DFT results

## TiMo₂Ru (I4/mmm)
r2SCAN+SOC results
DOS within ~0.2 eV of EF: 0.438 states/eV per atom

## MoRu₂Ni (P-6m2), at p = 6 GPa
HSEsol results
DOS within ~0.2 eV of EF: 0.877 states/eV per atom
mean carrier speed at the Fermi energy: 4.041 10⁵ m/s

## LaMg₆In₂ (P4/mmm)
r2SCAN results
DOS within ~0.2 eV of EF: 0.360 states/eV per atom

## Ge2Si5C (Pmm2)
SOGGA results
DOS within ~0.2 eV of EF: 0.064 states/eV per atom

## NbRh₂Zn (I4/mmm)
WC results
DOS within ~0.2 eV of EF: 0.385 states/eV per atom
mean carrier speed at the Fermi energy: 5.606 10⁵ m/s

## Ti₃Ni (P4/mmm)
HSE06 results
DOS within ~0.2 eV of EF: 0.752 states/eV per atom
mean carrier speed at the Fermi energy: 2.912 10⁵ m/s

## V3Mo2Pd (P4/mmm)
r2SCAN results
DOS within ~0.2 eV of EF: 1.006 states/eV per atom
intraband plasma frequency ωp (isotropic average): 4.007 eV
intraband plasma frequency ωp (E ∥ ab): 3.983 eV
bare c-axis plasma frequency ωp,c: 4.056 eV
mean ρ0 × λ over crystal directions: 11.20 10⁻¹⁶ Ω m²
product of resistivity and electron mean free path in the ab plane: 10.91 10⁻¹⁶ Ω m²

## TaNbVN₃ (P-6)
BEEF-vdW results
DOS within ~0.2 eV of EF: 0.266 states/eV per atom

## Nb₂AlC (R3m)
PBEsol results
DOS within ~0.2 eV of EF: 0.386 states/eV per atom
mean carrier speed at the Fermi energy: 4.910 10⁵ m/s

## Ta₃MoC₄ (Pmmm)
r2SCAN+SOC results
DOS within ~0.2 eV of EF: 0.384 states/eV per atom

## NiCu₂Sn₄ (C2/m), under uniaxial strain of -1% in the [001] direction
HSE06 results
DOS within ~0.2 eV of EF: 0.264 states/eV per atom

## AuInSn (P6₃mc)
HSE06 results
DOS within ~0.2 eV of EF: 0.389 states/eV per atom

## ScTi₃N₄ (Cmmm)
rVV10 results
DOS within ~0.2 eV of EF: 0.413 states/eV per atom

## W₂Ru₃Al (P4/mmm)
HSE12s+SOC results
DOS within ~0.2 eV of EF: 0.680 states/eV per atom

## NiPt (Pm-3m), on the lattice of NiAl
HSE06 results
DOS within ~0.2 eV of EF: 0.471 states/eV per atom
spin polarization P close to the Fermi level: -73.80 %
maximum local spin moment: 1.046 μB
lab value: unstrained Ni0.5Pt0.5 (alloy, Fm-3m): ordered moment = 0.28 μB (for Ni, magnetic diffuse neutron scattering)

## SrSiSn₃ (Fmm2), lattice fixed to that of SrAlSn₃
HSE06 results
remark: doubtful
DOS within ~0.2 eV of EF: 0.395 states/eV per atom

## LaIrSb (P63/mmc), on the lattice of LaNiSb
HSEsol+SOC results
DOS within ~0.2 eV of EF: 0.798 states/eV per atom

## Ti₃TaIr₂ (Cmmm)
HISS results
DOS within ~0.2 eV of EF: 0.309 states/eV per atom

## ZrPd2Cd (Fm-3m), on the lattice of ZrPd2In
sX-LDA results
DOS within ~0.2 eV of EF: 0.656 states/eV per atom
mean carrier speed at the Fermi energy: 5.008 10⁵ m/s

## ZrNi2 (Fd-3m)
mBEEF results
DOS within ~0.2 eV of EF: 0.922 states/eV per atom

## TiCu (Pmma)
v2-sregTM results
DOS within ~0.2 eV of EF: 0.967 states/eV per atom
mean carrier speed at the Fermi energy: 3.040 10⁵ m/s
spin polarization P close to the Fermi level: 0.39 %
maximum local spin moment: 0.250 μB

## Sc₄PdAg₃ (P4/mmm)
HSE12s results
DOS within ~0.2 eV of EF: 0.645 states/eV per atom

## Sr₂ScAlO₆ (Fm-3m)
TM results
DOS within ~0.2 eV of EF: 0.755 states/eV per atom

## Ti₂HfMoC₄ (P2/m)
r2SCAN results
DOS within ~0.2 eV of EF: 0.358 states/eV per atom